| Compound | Space group | measured | Method | Atomic volume [A^3/atom] |
|---|---|---|---|---|
| LaMgPO | P4/nmm, no. 129 | - | hybrid DFT (HSE06) | 19.4 |
| Li2CdGeS4 | I-4, no. 82 | Li2CdGeS4 (Pmn21): volume 21.10 Å³/atom (296 K, diffraction) | DFT (r2SCAN) | 21.5 |
| ordered GaSb0.125As0.875 | P-42m, no. 111 | - | DFT (r2SCAN) | 23.5 |
| BiAsO3 | P21/c, no. 14 | - | DFT (r2SCAN) | 16.9 |
| Ca2MgCu2 | Immm | - | DFT (r2SCAN) | 22.9 |
| CuZn4AlS6 | C222, no. 21 | - | hybrid DFT (HSE06) | 19.5 |
| La8PdGe5 | I-4 | - | DFT (r2SCAN) | 29.3 |
| Co8(TeO4)(SO4)7 | Cmm2 | - | hybrid DFT (HSE06) | 11.6 |